Computed values

r2SCAN gives the (210) surface plane of 3C-germanium carbide an IP of 5.0 eV.
r2SCAN predicts that the (0001) surface plane of rhombohedral copper scandium selenide Cu3ScSe3 (space group R-3) has an IP of 5.5 eV.
r²SCAN+rVV10 gives the (102) surface plane of tetragonal copper zinc indium selenide CuZn2InSe4 (space group I-42m) an IP of 5.3 eV.
r2SCAN gives the (31-1) surface plane of monoclinic barium gallium oxide BaGa4O7 (space group C2/c) an IP of 6.4 eV.
r2SCAN gives the (102) surface plane of monoclinic lanthanum silver selenide LaAgSe2 (space group P21/c) an IP of 4.7 eV.
Experiment gives the (111) surface of Cu2O (Pn-3m) an ionisation energy of 5.78 eV ((111) face, 90 K, 6 eV laser photoemission). r2SCAN predicts that the (111) surface of Cu2O (space group Pn-3m) has an IP of 5.0 eV.
r²SCAN+rVV10 predicts that the (010) surface plane of orthorhombic K4ZnBi2 intermetallic (space group C2221) has an IP of 2.4 eV.
r²SCAN+rVV10 predicts that the (100) surface plane of orthorhombic zinc beryllium oxide ZnBeO2 (space group Pna21) has an IP of 6.5 eV.
r²SCAN+rVV10 predicts that the (100) surface plane of orthorhombic Ag2SnTeSe2 (space group Cmc21) has an IP of 5.4 eV.
r2SCAN predicts that the (110) surface of LiAlTiO4 (space group Imma) has an IP of 6.5 eV.
r²SCAN+rVV10 predicts that the (0001) surface plane of trigonal iron gallium selenide FeGa2Se4 (space group P-3m1) has an IP of 4.5 eV.
r2SCAN predicts that the (0001) surface plane of palmierite-type barium orthovanadate has an IP of 4.7 eV.
r²SCAN+U gives the (011) surface plane of orthorhombic gadolinium yttrium vanadium oxide Gd3YV4O16 (space group C222) an IP of 7.5 eV.
r2SCAN predicts that the (12-1) surface of Mg2AuTaO6 (space group P21/m) has an IP of 7.2 eV.
r2SCAN predicts that the (001) surface plane of orthorhombic lead hafnium sulfide PbHfS3 (space group Pnma) has an IP of 5.9 eV.
r²SCAN+rVV10 gives the (010) surface plane of orthorhombic potassium tin telluride K2SnTe2 (space group Cmc21) an IP of 4.0 eV.
r2SCAN gives the (010) surface of BeGeSbP (space group Cc) an IP of 5.0 eV.
r²SCAN+rVV10 gives the (102) surface plane of tetragonal silver cadmium indium sulfide AgCd2InS4 (space group I-42m) an IP of 6.0 eV.
r2SCAN predicts that the (0001) surface plane of rhombohedral Sc2SiI2 (space group R-3m) has an IP of 4.7 eV.
r²SCAN+U predicts that the (01-12) surface of Fe2(SO4)3 (space group R-3) has an IP of 8.8 eV.
r2SCAN gives the (110) surface plane of tetragonal calcium cadmium nitride Ca2CdN2 (space group I4/mmm) an IP of 3.6 eV.
r2SCAN gives the (100) surface of Ag2SiSe3 (space group Cmc21) an IP of 5.7 eV.
r2SCAN predicts that the (110) surface plane of cubic RbMgBO3 (space group P213) has an IP of 4.1 eV.
r2SCAN gives the (10-1) surface plane of monoclinic KSbP2S6 (space group P21) an IP of 6.3 eV.
r²SCAN+rVV10 predicts that the (131) surface plane of monoclinic Mg6Se5S (space group C2/m) has an IP of 5.6 eV.
r2SCAN gives the (110) surface plane of orthorhombic lead indium oxide PbIn2O5 (space group Cmcm) an IP of 6.6 eV.
In experiments on CdSe (wurtzite, P63mc), the ionisation energy is 6.62 eV (photothreshold). r²SCAN+rVV10 predicts that the (01-12) surface plane of trigonal cadmium(II) selenide (space group P3221) has an IP of 5.9 eV.
r2SCAN predicts that the (10-1) surface plane of triclinic Gd2B4O9 (space group P-1) has an IP of 7.2 eV.
r²SCAN+rVV10 predicts that the (001) surface plane of tetragonal rubidium praseodymium telluride RbPrTe4 (space group P4/nbm) (remark: 4f levels left out) has an IP of 1.6 eV.
r2SCAN predicts that the (100) surface plane of orthorhombic magnesium phosphide MgP2 (space group Pna21) has an IP of 4.6 eV.
r²SCAN+rVV10 gives the (100) surface plane of orthorhombic hydrogen chloride an IP of 8.3 eV.
r²SCAN+rVV10 gives the (114) surface of Cd4Te3S (space group P-4m2) an IP of 5.6 eV.